Within DFT-r2SCAN, B2 VTc is found to have a formation energy per atom of -0.45 eV per atom.
monoclinic Cu2HfSe3 [C2/m] was studied in DFT-HSE06, where its formation energy per atom equals -0.91 eV per atom.
Experimentally, Ti5Ge3 (P63/mcm) has a formation enthalpy of -558 kJ/mol (give or take 0.052, by the third law with an estimated entropy, at 298 K, by Knudsen effusion mass spectrometry). hexagonal Ti5Ge3 [P63/mcm] was studied in DFT-r2SCAN, where its formation energy per atom equals -0.75 eV per atom.
Within DFT-r2SCAN, triclinic BaLa7Y7HfO24 [P1] is found to have a formation energy per atom of -3.73 eV per atom.
Within r2SCAN+rVV10, trigonal Li2HfP2 [P-3m1] is found to have a formation energy per atom of -1.06 eV per atom.
Within DFT-r2SCAN, La2BiV2O8(PO4) [C2/c] is found to have a formation energy per atom of -2.87 eV per atom.
orthorhombic BeGaAsTe [Pna21] was studied in r2SCAN+rVV10, where its formation energy per atom equals -0.40 eV per atom.
Within r2SCAN+U, triclinic Cs5NiO2(O2)2 [P-1] is found to have a formation energy per atom of -1.21 eV per atom.
Within revTPSS, rhombohedral GaAl4 [R-3m] is found to have a formation energy per atom of 0.00 eV per atom.
Within r2SCAN+rVV10, rhombohedral Cd4ZnTe5 [R3m] is found to have a formation energy per atom of -0.51 eV per atom.
Within r2SCAN+rVV10, orthorhombic K4(O2)F2 [Cmmm] is found to have a formation energy per atom of -1.94 eV per atom.
triclinic CsZrTiNbO7 [P-1] was studied in r2SCANh, where its formation energy per atom equals -3.17 eV per atom.
monoclinic ZnBe4O5 [P21] was studied in DFT-r2SCAN, where its formation energy per atom equals -2.67 eV per atom.
Within DFT-r2SCAN, rhombohedral MgZrH4 [R3m] is found to have a formation energy per atom of -0.44 eV per atom.
tetragonal Hf4NbTe2 [I4/mmm] was studied in r2SCAN+rVV10, where its formation energy per atom equals -0.47 eV per atom.
tetragonal SrBeI4 [I41/amd] was studied in r2SCAN+rVV10, where its formation energy per atom equals -1.24 eV per atom.
Within r2SCAN+rVV10, monoclinic CaHf3S6 [C2/m] is found to have a formation energy per atom of -1.94 eV per atom.
Within DFT-PBEsol, Fe3NiP10S2 [P-1] is found to have a formation energy per atom of -0.54 eV per atom.
hexagonal Ag2V2Te3 [P63/mmc] was studied in DFT-r2SCAN, where its formation energy per atom equals -0.35 eV per atom.
Within DFT-HSE06, monoclinic La3BiThO4Te [Pm] is found to have a formation energy per atom of -3.01 eV per atom.
orthorhombic InGa2N3 [Cmc21] was studied in r2SCAN+rVV10, where its formation energy per atom equals -0.52 eV per atom.
Within DFT-PBEsol, NaNb2CS2 [P63/mmc] is found to have a formation energy per atom of -1.05 eV per atom.
Within DFT-r2SCAN, tetragonal KCuB3Se [I4/mmm] is found to have a formation energy per atom of -0.31 eV per atom.
Be3SiAs2Se2 [P-4m2] was studied in DFT-r2SCAN, where its formation energy per atom equals -0.61 eV per atom.